DFT results

compound	space group	experimental value	method	result
body-centered cubic K	-	a = 5.334 Å (bcc)	AM05	a-axis lattice constant 5.293 Å
tetragonal CoLaGe3	No. 107	a = 4.351, c = 9.872 Å (tetragonal BaNiSn3 type, 300 K, powder X-ray diffraction)	HSE06	a-axis lattice constant 4.325 Å; lattice constant c 9.788 Å
monoclinic Al2SrO4	No. 4	a = 8.447, b = 8.816, c = 5.163 Å (diffraction, on the paper's own axes)	r2SCAN0	a-axis lattice constant 5.137 Å; lattice parameter b 8.766 Å; lattice constant c 8.407 Å; lattice angle β 93.49 °
fluorite-type SrF2	-	a = 5.8 Å (300 K)	optB86b-vdW	a-axis lattice constant 5.801 Å
orthorhombic Cu3PS4	No. 31	a = 7.282, b = 6.339, c = 6.075 Å (diffraction, on the paper's own axes)	PBE	a-axis lattice constant 7.291 Å; lattice parameter b 6.354 Å; lattice constant c 6.089 Å
Bi3O4Cl	C2/c	-	revPBE+D3	a-axis lattice constant 19.120 Å; lattice parameter b 5.687 Å; lattice constant c 5.695 Å; lattice angle β 107.04 °
monoclinic YCl3	No. 12	a = 6.92, b = 11.94, c = 6.44 Å (diffraction, on the paper's own axes)	RPBE	a-axis lattice constant 7.103 Å; lattice parameter b 12.296 Å; lattice constant c 7.673 Å; lattice angle β 107.90 °
B1 MgS	-	a = 5.203 Å (rock salt, 300 K, X-ray diffraction)	r2SCAN	a-axis lattice constant 5.208 Å